First-principles data

At the PET-OMAD-S (machine-learned potential) level, P4Te3 (No. 166) shows a C44 of 45.48 GPa, a ν (Hill average) of 0.328, a longitudinal sound velocity v_l (polycrystalline) of 4.165 km s⁻¹, a S-wave velocity of the polycrystalline material of 2.109 km s⁻¹ and a Debye temperature from elastic constants of 254.2 K.
At the HSE06 hybrid DFT level, Re2As3P5 (P1) shows a heat of formation of -0.25 eV/atom.
According to HSE06 hybrid DFT, CrNb2CN2 (No. 71) ((010) in-plane biaxial strain of +3%) has a net magnetic moment μ of 0.00 μB per atom.
At the LDA+U level, bunsenite (nickel oxide) (remark: not the ground state) shows a maximum site-projected spin moment of 1.779 μ_B. Measurements on it find an ordered moment of 1.9 μB (rhombohedrally distorted rocksalt, antiferromagnetic, for Ni, 7.7 K, neutron powder diffraction).
At the HISS level, Ca5NbO6 (No. 12) (remark: doubtful: a missing or small moment may come from starting with too little spin, or none) shows a theoretical E_g of 0.00 eV.
At the HSE06 hybrid DFT level, Pb3ZnS4 (No. 123) (constrained to the Pb3SnS4 lattice) shows a theoretical lowest direct bandgap of 1.027 eV.
At the r2SCAN meta-GGA level, Rh2PdAuNi4Ge4 (No. 107) shows a unit cell dimension a of 5.091 Å, a lattice parameter c of 12.44 Å, a density of 10.65 g/cm^3, a mean distance to the closest neighbouring atom of 2.386 Å, a shortest center-to-vertex distance in the Ge coordination polyhedron of 2.342 Å and a distance from germanium to the furthest atom in its first coordination sphere of 2.655 Å.
At the AM05 level, IrRh3 (No. 221) shows a heat of formation of -0.01 eV/atom.
At the PBEsol+SOC level, Mn4S3Te (Cm) (remark: not the ground state) shows a density of electronic states g(E) within roughly 0.2 eV on either side of the Fermi level of 0.497 states/eV per atom, a maximum site-projected spin moment of 4.373 μ_B and a maximum absolute local orbital moment of 0.015 μ_B.
At the HSE06 hybrid DFT level, Pd2In3 (No. 164) (uniaxial [0001] strain of -2.4%) (remark: doubtful: the k-mesh, or the interpolation on it, may be too coarse; without LO-TO splitting) shows an ω_max(Γ) of 212 cm^-1.
According to DFT-LDA, V3W (Fm-3m) has a density of electronic states g(E) within roughly 0.2 eV on either side of the Fermi level of 1.320 states/eV per atom and a mean carrier speed at the Fermi energy of 4.539 10⁵ m/s.
At the r²SCAN+rVV10 level, ordered Hg0.2Zn0.8S0.8Se0.2 (No. 44) shows a theoretical lowest direct bandgap of 1.472 eV.
At the DFT (PBEsol) level, Rb3NaI4 (Cmmm) shows a hole effective mass (harmonic mean over directions) of 0.975 m0, a Hill-averaged shear modulus G_H of 5.78 GPa, an E_Hill of 14.97 GPa, a ν (Hill average) of 0.294 and a longitudinal sound velocity v_l (polycrystalline) of 2.327 km s⁻¹.
According to HSE06 hybrid DFT, AgCuAl2S4 (No. 82) has a theoretical E_g of 3.04 eV.
According to BLYP, copper(I) tetracyanoborate (No. 215) (uniaxial [001] strain of -4.5%) has an ε_s of 3.2.
At the DFT-LDA level, CoRhSi4 (No. 123) (remark: doubtful: the cell and its end members may not have kept one structure) shows a ΔE_mix vs. Fm-3m CoSi2 and Fm-3m RhSi2 of -2.247 meV atom⁻¹.
According to r2SCAN meta-GGA, GeSbF5 (No. 15) has a frequency of the lowest Γ-point optical mode (negative values denote imaginary frequencies) of -302.6 cm^-1, a one-third of the trace of the high-frequency dielectric tensor of 3.143 and an orientationally averaged refractive index in the long-wavelength limit of 1.773.
According to DFT (PBEsol), LiSi2P3 (No. 44) has an average volume per atom of 18.8 Å³ per atom.
According to PET-MAD-S 1.6 (machine-learned potential), Cu6Al2B (No. 225) has a Hill-averaged shear modulus G_H of 14.04 GPa, an E_Hill of 40.76 GPa, a C11 of 206.6 GPa, a C12 of 104.7 GPa, a C44 of 3.52 GPa and a ν (Hill average) of 0.451.
At the optB86b-vdW level, PtPb2 (No. 225) (remark: without LO-TO splitting) shows an ω_max(Γ) of 101 cm^-1.
At the PET-OMAD-S (machine-learned potential) level, PtAl7 (No. 2) shows a heat of formation of -0.22 eV/atom.
According to DFT-LDA, cubic sodium antimonide ((001) in-plane biaxial strain of +2.25%) has an E_strain of 1.046 meV atom⁻¹ and a mean in-plane stress σ_∥ (positive = tensile) of 0.414 GPa.
According to WC, Mg2LaCu (No. 216) has a density of electronic states g(E) within roughly 0.2 eV on either side of the Fermi level of 0.500 states/eV per atom and a mean carrier speed at the Fermi energy of 3.507 10⁵ m/s.
According to HSE06 hybrid DFT, Ba4PbO5 (No. 79) ((001) in-plane biaxial strain of +3%) has a theoretical E_g of 3.53 eV.